* PNO [I2_12_12_1], +2% (010) biaxial strain: r2SCAN calculated electronic band gap 5.72 eV
* RuB2 [Pmmn]: r2SCAN lattice parameter a 2.867 angstrom, b-axis lattice constant 4.643 angstrom, lattice constant c 4.039 angstrom, D_calc 7.578 g cm⁻³, average nearest-neighbor distance ⟨d_NN⟩ 1.933 angstrom, shortest bond length from Ru to its first coordination sphere 2.157 angstrom; vs experiment: a = 2.866 Å (powder XRD, on the paper's own axes), density 7.567 g/cm³ (X-ray)
* C4F12P2 [P-1]: r2SCAN+D3(BJ) calculated E_g^dir 4.389 eV
* TaIr2 [P2/m]: LDA (VWN) DOS near E_F (about ±0.4 eV) 0.513 states/eV per atom
* ordered Ba0.25Sr0.5Ca0.25Se0.5S0.5 [P2/m]: SG4 harmonic average of the effective mass of holes over crystal directions 0.452 m_0
* TiAuIn [F-43m]: HSE06 calculated E_g^dir 1.162 eV
* RuPt2Al4 [R-3m], -1% uniaxial strain along [0001]: PET-OMAD-S (machine-learned potential) (remark: without LO-TO splitting) highest Γ-point phonon frequency 363 1/cm
* PtRhCuAl3 [I4/mmm]: r2SCAN (remark: doubtful: the cell and its end members may not have kept one structure) energy relative to the composition-weighted average of Rh2CuAl3 and Pt2CuAl3 in their P4/mmm forms 8.857 meV per atom
* V5RuSi2 [P-4m2]: HSE06 formation energy per atom -0.71 eV atom⁻¹
* Sr2CuAg3Te4 [C222]: r2SCAN volume 27.1 Å³ per atom
* Ca2PtPd [Fm-3m]: HSEsol DOS near E_F (about ±0.2 eV) 0.224 states/eV per atom, Fermi-surface average of v_F 6.921 10⁵ m/s
* ordered In0.75Ga0.25Bi [P-43m]: r2SCAN (remark: without LO-TO splitting) highest Γ-point phonon frequency 166 1/cm
* ordered In0.6Al0.4P0.8As0.2 [Imm2]: PBEsol harmonic average of the effective mass of holes over crystal directions 0.207 m_0, modulus of rigidity (Hill average) 35.60 GPa, Young's modulus (Voigt–Reuss–Hill average) 91.67 GPa, Hill-averaged Poisson ratio 0.287, empirical Vickers hardness estimate 5.376 GPa
* Ti3NbAl2 [P-3m1]: LDA volume 15.7 Å³ per atom
* ScZrBi [P4/nmm]: HSE06 C33 167.9 GPa, C44 30.95 GPa, Hill-averaged Poisson ratio 0.311
* KLiGeF6 [P312]: r2SCAN D_calc 2.998 g cm⁻³, average nearest-neighbor distance ⟨d_NN⟩ 1.922 angstrom, lattice parameter a 5.108 angstrom, lattice constant c 5.702 angstrom, avg. NN distance at the K site (6 neighbors) 2.640 angstrom
* Pd5SnSe2 [I4/mmm]: rVV10 DOS near E_F (about ±0.2 eV) 0.451 states/eV per atom, modulus of rigidity (Hill average) 30.52 GPa, Young's modulus (Voigt–Reuss–Hill average) 78.35 GPa, C11 116.0 GPa, C12 56.86 GPa, C13 42.02 GPa
* HfZr5N6 [P-6m2]: PET-MAD-S 1.6 (machine-learned potential) formation energy per atom -1.97 eV atom⁻¹
* Rb2AgNbO4 [I-42m]: HSE06 formation energy per atom -1.82 eV atom⁻¹
* Mn2FeZn [P4/mmm]: r2SCAN (remark: doubtful: it relaxed to a cell whose proportions differ from the given one's by over 8%) C12 81.10 GPa, C13 95.51 GPa, C33 180.4 GPa, C44 104.3 GPa, largest atomic spin magnetic moment 3.708 Bohr magnetons, Hill-averaged Poisson ratio 0.242
* HgBe4S5 [I-4m2], uniaxial strain ε = -2% along [110]: r2SCAN+D4 average high-frequency dielectric constant 5.686, zero-frequency electronic refractive index (directional average) 2.385
* Na2LiInBr2Cl4 [P1], uniaxial strain ε = -0.8% along [100]: PBEsol volume 26.3 Å³ per atom
* Ca2OPo [P4/nmm]: LDA lowest q = 0 optical phonon frequency ν_opt (minus sign if imaginary) 46.77 1/cm
* Pb3SeTe2 [Immm], +1% (001) biaxial strain: LC-ωPBE calculated E_g^dir 4.365 eV